First-principles data

Within r²SCANh, magnesium thioaluminate (MgAl₂S₄) in R-3m, rhombohedral is found to have a calculated lowest direct bandgap of 3.34 eV, a calculated density of 2.33 g/cm³ and an energy relative to competing phases of 29 meV per atom. When MgAl2S4 (Pnma) is measured, the band gap is 4.14 eV (single crystal, 300 K, optical energy gap).
Within r²SCAN+U, Ni₂Mo₃O₈ in P6₃mc, hexagonal is found to have a bulk modulus of 193 GPa.
Within DFT-r2SCAN, the (015) Pr₃Ni₄As₄ surface in Immm, orthorhombic (NM calculation) is found to have a γ_surf of 1.08 J/m2.
ScIrS₃ in R-3m, rhombohedral was studied in r²SCAN+rVV10, where its calculated density equals 5.72 g/cm³, its energy relative to competing phases equals 135 meV per atom and its cohesive energy equals 5.44 eV/atom.
Within DFT-r2SCAN, the (041) Mn₂Co₃Al surface in Cmmm, orthorhombic is found to have a γ_surf of 2.14 J/m2.
Within r²SCAN+rVV10, In₂TeS₅ in P3m1, trigonal is found to have a calculated density of 4.41 g/cm³, an energy relative to competing phases of 55 meV per atom and a cohesive energy of 3.33 eV/atom.
Mg3CoNiAl in F-43m was studied in DFT-r2SCAN, where its cell volume per atom equals 16.0 A^3/atom.
Within DFT-r2SCAN, MoSi in P4/nmm is found to have a modulus of rigidity of 158 GPa and a tensile modulus of 388 GPa.